DFT-PBE predicts that PdP2 (100) (space group C2/c) (slab thickness = 8.8 Å) has a specific surface energy of 0.9 J/m². PET-OMat-S (machine-learned potential) predicts that WGeSi (110) (space group I4mm) (slab thickness = 11.5 Å) has a specific surface energy of 1.7 J/m². DFT (r2SCAN) predicts that Al3Ga3As3SbP2 (space group P31m) has a theoretical density of 4.232 g/cm³, an average nearest-neighbor distance of 2.425 angstrom, an a of 6.930 angstrom, a lattice constant c of 6.591 angstrom, an average distance between Sb and its 4 nearest neighbours of 2.636 angstrom and an average distance between P and its 4 nearest neighbours of 2.379 angstrom. DFT-PBE gives Cu2Cd (110) (space group I4/mmm) (slab thickness = 10.9 Å) an electronic density of states near the Fermi level (within about 0.2 eV) of 0.396 states/eV per atom. DFT-PBEsol gives In2PAs (space group I-42d) a bulk modulus of 62 GPa. PBE+D3(BJ) predicts that the (110) surface of Ba2AgSb (space group Fm-3m) (5.9 Å film) has a valence band maximum below the vacuum level of 2.1 eV. DFT (r2SCAN) gives RbBSe3 (001) (space group P2_1/c) (slab thickness = 11.9 Å) a specific surface energy of 0.3 J/m². DFT-PBEsol gives Na5ReO6 (space group C2/m) an a of 5.668 angstrom, a unit-cell edge length b of 9.717 angstrom, a lattice constant c of 5.593 angstrom, a theoretical density of 4.577 g/cm³, an average nearest-neighbor distance of 2.076 angstrom and a ∠(a, c) of the conventional cell of 110.7 degrees. As measured, Na5ReO6 (C2/m) has a = 5.688, c = 5.607 Å (on the paper's own axes). MACE-MPA-0 (machine-learned potential) gives a neutral yttrium interstitial in NbYO4 (space group P2_1) (24-atom cell, chemical potentials of the pure elements) an energy of formation of 1.2 eV. HSE06@PBE predicts that β-GaS (space group P6_3/mmc) has a computed direct gap E_g,dir of 2.544 eV. When it is measured, the smallest direct gap is 2.92 eV (modulated reflectance at room temperature). DFT-PBEsol predicts that a sheet of PbBr2 has a computed band gap of 2.8 eV. PBE+D3(BJ) gives SnHfSSe3 (space group P3m1) an a of 3.743 angstrom and a lattice constant c of 12.06 angstrom. DFT-PBE gives ScGa3O6 (space group R3) an energy relative to the composition-weighted average of Sc2O3 and Ga2O3 in their R-3c forms of 21.93 meV atom⁻¹. DFT-PBEsol gives Si (111) (film thickness: 6.3 Å, termination: H) an E_vac − E_CBM of 3.6 eV. DFT (LDA) gives SiO2 (010) (space group Cc) (slab thickness = 8.8 Å) a computed direct gap E_g,dir of 1.736 eV. In the lab, bulk SiO2 (P42/mnm) shows an optical gap of 8.75 eV (single crystal, 290 K, optical absorption threshold). DFT-PBEsol predicts that L10 NiCo (110) (space group P4/mmm) (slab thickness = 6.9 Å) has a magnetic moment per atom of 1.2 Bohr magnetons per atom. DFT-PBE gives SnCdS2 (110) (space group P4/mmm) (slab thickness = 11.1 Å) a WF of 4.1 eV. DFT-PBEsol gives a neutral tellurium-on-selenium antisite (site 3 of 5) in a sheet of ZrHf2Se5Te (27-atom simulation cell) (remark: doubtful) an electronic density of states near the Fermi level (within about 0.4 eV) of 0.164 states/eV per atom. DFT-PBEsol gives IrWO4 (100) (space group P-42_1m) (slab thickness = 9.2 Å) a valence band maximum below the vacuum level of 5.4 eV. DFT-PBEsol gives B4Sb3As (space group P-43m) a theoretical density of 5.994 g/cm³, an average nearest-neighbor distance of 2.170 angstrom, an a of 5.116 angstrom, an average distance between Sb and its 4 nearest neighbours of 2.248 angstrom and an average distance between As and its 4 nearest neighbours of 2.122 angstrom. DFT-PBEsol gives TaNbC (space group P3m1) (remark: without LO-TO splitting) a highest-frequency Γ mode without LO–TO splitting of 651 cm⁻¹. TPSS gives the (11-20) surface of Pb2SeTe (space group R-3m) (9.0 Å film) a computed band gap of 1.1 eV. In the lab, bulk PbSe0.5Te0.5 (alloy, Fm-3m) shows a band gap of 0.3 eV (300 K, optical gap). DFT-PBEsol gives a silver-for-strontium substitution in rock-salt SrO (25% Ag doping) an a of 5.014 angstrom, an average bond length at the dopant site (6 nearest neighbors) of 2.507 angstrom and a relative variation of the volume per atom of -6.868 %. DFT (LDA) gives SnFe3 (110) (space group Fm-3m) (slab thickness = 6.3 Å) a magnetic moment per atom of 1.8 Bohr magnetons per atom. DFT (r2SCAN) predicts that CuNiFe (space group P3m1) has a magnetic moment per atom of 1.1 Bohr magnetons per atom. PBE+D3(BJ) gives an indium-for-molybdenum substitution (next to 6 Te) in MoWS2Te2 (space group P3m1) (25% In doping) a computed E_gap (HOMO-LUMO) of 0.000 eV. DFT-PBEsol predicts that MgO (110) (slab thickness = 7.4 Å) has an E_vac − E_CBM of 2.7 eV. In the lab, MgO (Fm-3m) shows an electron affinity of 1 eV. DFT-PBEsol gives an atomically thin sheet of SnO (remark: doubtful) a reciprocal of the direction-averaged inverse hole effective mass of 2.680 m0. DFT-PBEsol predicts that AlZnMn2 (space group P4/mmm) has a magnetic moment per atom of 1.3 Bohr magnetons per atom. PBE+D2 predicts that Sb2SeTe2 (space group R-3m) has a computed direct gap E_g,dir of 0.183 eV. Experimentally, Sb2SeTe2 (alloy, R-3m) has a band gap of 0.38 eV (4.2 K, infrared transmission). SevenNet-l3i5 (machine-learned potential) gives a neutral gallium-on-indium antisite (site 1 of 2) in Ga3In2N5 (space group R3m) (30-atom cell, chemical potentials of the pure elements) an energy of formation of -1.4 eV. DFT (LDA) predicts that an atomically thin sheet of SnGeSb4Se8 (space group Cm) (2-layer stack) has a computed band gap of 0.0 eV.